DFT results

- Ba3Sr3Pb2S2 [P-4m2]: PBE a 5.909 angstrom, unit-cell parameter c 11.76 angstrom, mass density 4.663 g/cm^3, avg. NN distance r_NN 3.165 angstrom, mean nearest-neighbour (NN) distance of sulfur for a coordination number of 6 2.950 angstrom
- TaMoS4 [P-6m2], Cr on the Mo site (Cr_Mo), under +1% of biaxial strain in the (0001) plane, 1 in 4: PBE+D3(BJ) (remark: doubtful) a 3.260 angstrom, unit-cell parameter c 11.94 angstrom, ⟨d_NN⟩ (dopant site, 6-fold coordination) 2.351 angstrom, ΔV_atom/V_atom -0.378 %
- orthorhombic NiGe [Pnma]: PBEsol a 5.325 angstrom, length of lattice vector b 3.435 angstrom, unit-cell parameter c 5.738 angstrom, mass density 8.310 g/cm^3, avg. NN distance r_NN 2.324 angstrom, minimum interatomic distance 2.324 angstrom [experimental value: a = 5.381, b = 3.428, c = 5.811 Å (on the paper's own axes)]
- Ti3VO8 [Pm]: PBE a 5.944 angstrom, length of lattice vector b 3.746 angstrom, unit-cell parameter c 9.031 angstrom
- HfTa4C5 [R-3m], N on the C site (N_C) (site 1 of 3), 1 in 20: PBEsol a 3.160 angstrom, unit-cell parameter c 38.64 angstrom, ⟨d_NN⟩ (dopant site, 6-fold coordination) 2.268 angstrom, ΔV_atom/V_atom -0.235 %
- Hf3TiC4 [C2/m]: PBEsol a 10.63 angstrom, length of lattice vector b 3.212 angstrom, unit-cell parameter c 5.554 angstrom
- CrTiN2 [R-3m]: r2SCAN a 2.993 angstrom, unit-cell parameter c 14.20 angstrom
- GeSi4 [Cm]: PBE a 12.96 angstrom, length of lattice vector b 3.910 angstrom, unit-cell parameter c 9.574 angstrom, mass density 2.909 g/cm^3, avg. NN distance r_NN 2.379 angstrom, mean nearest-neighbour (NN) distance of germanium for a coordination number of 4 2.423 angstrom
- VWN2 [P-6m2], Co on the vanadium site (Co_V) (site 1 of 2), 11.1% Co: PBEsol a 2.794 angstrom, unit-cell parameter c 16.47 angstrom, ⟨d_NN⟩ (dopant site, 6-fold coordination) 2.128 angstrom, ΔV_atom/V_atom 0.029 %
- WMoTe4 [Pmn2_1]: PBE+D3(BJ) a 3.488 angstrom, length of lattice vector b 6.286 angstrom, unit-cell parameter c 13.45 angstrom, mass density 8.899 g/cm^3, avg. NN distance r_NN 2.740 angstrom, mean interlayer distance 6.725 angstrom
- C15 CaPt2 [Fd-3m]: r2SCAN a 7.658 angstrom [experimental value: a = 7.629 Å (powder)]
- Zr4Ru2N [Fd-3m], Hf substituting for Zr (6-fold site), 1 in 16: r2SCAN a 12.36 angstrom, ⟨d_NN⟩ (dopant site, 6-fold coordination) 2.693 angstrom, ΔV_atom/V_atom -0.227 %
- A15 Nb3Al, Mg on the Al site (Mg_Al), 25% Mg: r2SCAN a 5.204 angstrom, ⟨d_NN⟩ (dopant site, 12-fold coordination) 2.965 angstrom, ΔV_atom/V_atom 1.389 %
- spinel CdAl2O4: PBE a 8.476 angstrom, mass density 5.025 g/cm^3, avg. NN distance r_NN 1.986 angstrom, mean nearest-neighbour (NN) distance of cadmium for a coordination number of 4 2.135 angstrom
- hcp Ni [P63/mmc], Pt substituting for Ni, 6.25% Pt: PBEsol a 2.472 angstrom, unit-cell parameter c 4.060 angstrom, ⟨d_NN⟩ (dopant site, 12-fold coordination) 2.514 angstrom, ΔV_atom/V_atom 3.296 %
- zincblende AlP [F-43m], Pb on the Al site (Pb_Al), 1 in 16: PBEsol a 5.512 angstrom, ⟨d_NN⟩ (dopant site, 4-fold coordination) 2.655 angstrom, ΔV_atom/V_atom 2.270 %